{"compound": "SnPb2CGe2", "space_group": "P3m1", "method": "DFT (PBE)", "density of states within about 0.2 eV of the Fermi energy [states/eV per atom]": 0.228}
{"compound": "Al2PAs", "space_group": "P3m1", "system": "+2% uniaxial strain along [0001]", "method": "GFN1-xTB (tight binding)", "volume per atom [Å^3/atom]": 21.7}
{"compound": "tetragonal NbRuCo2", "space_group": "P4/mmm, tetragonal", "method": "DFT (PBEsol)", "crystallographic density D_x [g cm⁻³]": 10.38, "average nearest-neighbour interatomic distance [Å]": 2.600, "a-axis lattice constant [Å]": 3.689, "c [Å]": 3.666, "⟨d_NN⟩ (Ru site, 12-fold coordination) [Å]": 2.603}
{"compound": "HfO2", "space_group": "P42/nmc", "method": "optB88-vdW", "incompressibility [GPa]": 186, "lab value": "HfO2 (PbCl2 type, Pnma): bulk modulus 340 GPa"}
{"compound": "orthorhombic Hf2VTiN4", "space_group": "Cmmm, orthorhombic", "method": "PET-OMat-S (machine-learned potential)", "incompressibility [GPa]": 246}
{"compound": "orthorhombic ordered GaP0.5As0.25Sb0.25", "space_group": "Pmm2, orthorhombic", "method": "DFT (PBEsol)", "formation energy per atom [eV atom⁻¹]": -0.26}
{"compound": "KAgBr2", "space_group": "P-3m1", "system": "-0.75% biaxial strain in the (0001) plane", "method": "DFT (PBEsol)", "remark": "without LO-TO splitting", "top zone-centre optical mode [cm-1]": 150}
{"compound": "tetragonal Fe2Co2Pd", "space_group": "I4mm, tetragonal", "method": "MACE-MPA-0 (machine-learned potential)", "remark": "doubtful: it relaxed to a cell whose proportions differ from the given one's by over 8%", "volume per atom [Å^3/atom]": 12.5}
{"compound": "monoclinic ordered MgGe0.5Si0.5O3", "space_group": "Cc, monoclinic", "method": "RPBE+D3", "hole effective mass m_h* harmonically averaged over directions [m_0]": 2.408}
{"compound": "rhombohedral ordered Cd0.5Zn0.5S0.5Se0.5", "space_group": "R3m, rhombohedral", "system": "-1% biaxial strain in the (0001) plane", "method": "DFT (PBEsol)", "volume per atom [Å^3/atom]": 23.1}
{"compound": "orthorhombic VPtNi", "space_group": "Pmmm, orthorhombic", "method": "DFT (PBEsol)", "volume per atom [Å^3/atom]": 12.7}
{"compound": "tetragonal Hf5C2N3", "space_group": "I4/mmm, tetragonal", "system": "+1.2% uniaxial strain along [001]", "method": "DFT (PBEsol)", "density of states within about 0.2 eV of the Fermi energy [states/eV per atom]": 0.236, "elastic strain energy [meV per atom]": 2.818, "uniaxial stress (+ tensile, − compressive) [GPa]": 6.491}
{"compound": "β-FeSe", "space_group": "P4/nmm, tetragonal", "method": "rVV10", "remark": "not the ground state; doubtful", "volume per atom [Å^3/atom]": 18.8, "lab value": "volume 19.68 Å³/atom (293 K, diffraction)"}
{"compound": "tetragonal ordered GaAs0.8Sb0.2", "space_group": "I-4m2, tetragonal", "method": "PET-OMAD-S (machine-learned potential)", "volume per atom [Å^3/atom]": 23.8}
{"compound": "tetragonal In2AsN", "space_group": "P-4m2, tetragonal", "system": "-3% biaxial strain in the (001) plane", "method": "DFT (PBEsol)", "volume per atom [Å^3/atom]": 20.7}
{"compound": "cubic ordered Sc0.5Ga0.5N", "space_group": "Fd-3m, cubic", "method": "DFT (PBE)", "remark": "doubtful: it includes the strain energy of another functional's geometry", "formation energy per atom [eV atom⁻¹]": -0.91}
{"compound": "V2PbGe", "space_group": "Pmmm", "method": "DFT (PBE)", "calculated band gap [eV]": 0.00}
{"compound": "hexagonal Eu6AgIn", "space_group": "P-6m2, hexagonal", "method": "DFT (r2SCAN)", "formation energy per atom [eV atom⁻¹]": -0.24}
{"compound": "orthorhombic CuHfTiAs3", "space_group": "Pmm2, orthorhombic", "method": "PET-OMat-S (machine-learned potential)", "remark": "without LO-TO splitting", "top zone-centre optical mode [cm-1]": 249}
{"compound": "monoclinic ScInSi2O7", "space_group": "C2, monoclinic", "method": "DFT (LDA)", "formation energy per atom [eV atom⁻¹]": -3.08}
{"compound": "monoclinic PtNiCu2", "space_group": "C2/m, monoclinic", "method": "PET-OMat-S (machine-learned potential)", "G_VRH [GPa]": 67.97, "Hill Young's modulus E_H [GPa]": 181.4, "ν (Hill average)": 0.334, "polycrystalline P-wave velocity [km s⁻¹]": 4.661, "S-wave velocity of the polycrystalline material [km s⁻¹]": 2.325, "elastic Debye temperature θ_D [K]": 334.0}
{"compound": "orthorhombic HfTi3Se5O3", "space_group": "Pmm2, orthorhombic", "method": "DFT (r2SCAN)", "density of states within about 0.4 eV of the Fermi energy [states/eV per atom]": 0.215}
{"compound": "trigonal ordered Cd0.5Hg0.25Zn0.25S", "space_group": "P3m1, trigonal", "system": "P3m1 order with 20% unlike pairs", "method": "HSE06@PBE", "calculated band gap [eV]": 1.62}
{"compound": "pyrite-type OsSe2", "method": "DFT (PBE)", "volume per atom [Å^3/atom]": 18.1, "lab value": "volume 17.52 Å³/atom (diffraction)"}